DFT results

[r2SCAN] strontium ruthenium oxide SrRuO3 [C2/m]: volume = 13 Å³/atom [experiment: SrRuO3 (Pnma): volume 12.08 Å³/atom (diffraction)]
[r²SCAN+U+rVV10] MnGe3Cl8 [P1]: volume = 26 Å³/atom
[r2SCAN] Sc2MnNiGa4 intermetallic [Amm2]: volume = 16 Å³/atom
[r2SCAN] Ag4ZnAl7 intermetallic [P-3m1]: volume = 16 Å³/atom